Calculated properties

3C-SiC (F-43m), +1% biaxial strain in the (001) plane by PBE+D3(BJ) → volume 10.5 Å³ per atom [observed: unstrained SiC (F-43m): volume 10.35 Å³/atom (diffraction)]
wurtzite cadmium sulfide by HSE06@PBE → computed band gap 2.14 eV [observed: band gap 2.4 eV (bulk)]
Pb2CGe (No. 8) by PBEsol → volume 25.1 Å³ per atom
sinoite (disilicon dinitride oxide) by MACE-MPA-0 (machine-learned potential) → bulk modulus 128 GPa